Calculated properties

formula; space group; case; method; result; expt.
VCoAs; #62; Zr substitutional on vanadium, 1/8 substitution; DFT (PBEsol); "lattice constant a 5.990 Å; lattice constant b 3.681 Å; lattice constant c 6.889 Å; mean distance from the doped site to its 15 nearest neighbours 2.842 Å; change in volume per atom 2.526 %"; -
anti-CdI2-type Ta₂C; -; Cu substitutional on Ta, 1/18 substitution; DFT (r2SCAN); "lattice constant a 3.103 Å; lattice constant c 4.928 Å; mean distance from the doped site to its 3 nearest neighbours 2.290 Å; change in volume per atom -0.760 %"; -
La₃Ru₂Zn₉; #12; Sr substitutional on La (17-fold site), 1/6 substitution; DFT (r2SCAN); "lattice constant a 13.27 Å; lattice constant b 9.655 Å; lattice constant c 4.406 Å; mean distance from the doped site to its 17 nearest neighbours 3.309 Å; change in volume per atom 0.987 %"; -
CaNiSb2; P4/nmm; -; DFT (r2SCAN); "lattice constant a 4.341 Å; lattice constant c 9.938 Å"; -
Sc₄SbS₃; #194; As substitutional on Sb, 1/6 substitution; DFT (r2SCAN); "lattice constant a 3.773 Å; lattice constant c 24.97 Å; mean distance from the doped site to its 6 nearest neighbours 2.761 Å; change in volume per atom -0.670 %"; -
Nb₃CN₂; #71; -; DFT (r2SCAN); "lattice constant a 3.127 Å; lattice constant b 4.409 Å; lattice constant c 9.560 Å; density 8.033 g/cm³; mean distance to the nearest neighbour 2.173 Å; shortest distance between two atoms 2.135 Å"; -
SmBi2O4Br; P4/mmm; -; DFT (PBEsol); "lattice constant a 3.891 Å; lattice constant c 9.162 Å"; a = 3.908, c = 9.194 Å (diffraction)
PdNi₂Sn; #123; Cd substitutional on Pd, 1/8 substitution; DFT (r2SCAN); "lattice constant a 3.890 Å; lattice constant c 3.675 Å; mean distance from the doped site to its 12 nearest neighbours 2.730 Å; change in volume per atom 1.084 %"; -
Ga₆PAs₅; #25; Al substitutional on Ga (site 3 of 4), 1/12 substitution; DFT (r2SCAN); "lattice constant a 3.982 Å; lattice constant b 11.96 Å; lattice constant c 5.625 Å; mean distance from the doped site to its 4 nearest neighbours 2.449 Å; change in volume per atom 0.070 %"; -
ZrTi₂TaN₄; #10; C substitutional on N (next to 2 Ta, 3 Ti and 1 Zr), 1/16 substitution; DFT (r2SCAN); "lattice constant a 5.357 Å; lattice constant b 3.095 Å; lattice constant c 5.357 Å; mean distance from the doped site to its 6 nearest neighbours 2.142 Å; change in volume per atom 0.510 %"; -
O1-NiO2; P-3m1; Na substituting for Ni, 1 in 9; r2SCAN+D3(BJ); "lattice constant a 2.823 Å; mean distance from the doped site to its 6 nearest neighbours 2.103 Å; change in volume per atom -4.222 %"; -
Ti₂V₂Mn; #69; -; DFT (r2SCAN); "lattice constant a 4.308 Å; lattice constant b 4.312 Å; lattice constant c 15.10 Å; density 5.981 g/cm³; mean distance to the nearest neighbour 2.521 Å; mean distance from Mn to its 8 nearest neighbours 2.577 Å"; -
Y₃Pt₈Cu; #8; -; DFT (PBEsol); "lattice constant a 9.212 Å; lattice constant b 5.318 Å; lattice constant c 9.218 Å"; -
In₂Ga₂S₃Te; #156; -; r2SCAN+D3(BJ); "lattice constant a 3.855 Å; lattice constant c 16.36 Å"; -
Mg₄AuZn₃; #166; -; DFT (r2SCAN); "lattice constant a 4.615 Å; lattice constant c 22.56 Å; density 5.870 g/cm³; mean distance to the nearest neighbour 2.801 Å; shortest distance between two atoms 2.788 Å"; -
MgScPt₆; #123; -; DFT (r2SCAN); "lattice constant a 3.960 Å; lattice constant c 7.878 Å; density 16.67 g/cm³; mean distance to the nearest neighbour 2.784 Å; mean distance from Pt to its 12 nearest neighbours 2.795 Å"; -